Calculated properties

compound & symmetry & case & method & remark & result & experiment \\
\hline
SnPb3S3Se & R3m, #160 & neutral sulfur on the selenium site (S(Se)), 32-site supercell, all Δμ = 0 relative to the elemental phases & vdW-DF-cx & doubtful: it includes the strain energy of another functional's geometry & defect formation energy -0.10 eV & - \\
δ′-NbN & P6_3/mmc, #194 & - & HSE12s & - & mean atomic volume 10.4 Å^3/atom & volume = 10.55 Å³/atom (diffraction) \\